Calculated properties

Formula	Symmetry	experimental value	Theory	Remark	Result
ordered Hf0.375Zr0.375Ti0.25O2	C2	-	GGA-PBEsol	doubtful: it includes the strain energy of another functional's geometry	ΔHf -3.47 eV per atom
rutile FeF2	P42/mnm	volume = 12.16 Å³/atom (diffraction)	MACE-MPA-0 (machine-learned potential)	not the ground state	V/N 12.9 Å³ per atom
MnHfSi	P63/mmc	-	MACE-MPA-0 (machine-learned potential)	-	elastic tensor component C44 69.21 GPa; νH 0.270; longitudinal wave speed cL in a polycrystal 4.865 km s⁻¹; transverse elastic wave velocity in the polycrystal 2.731 km s⁻¹; Debye temperature from elastic constants 363.6 K
BaNiCu9P4	C2/m	-	GGA-PBE	-	largest atomic spin magnetic moment 0.000 μB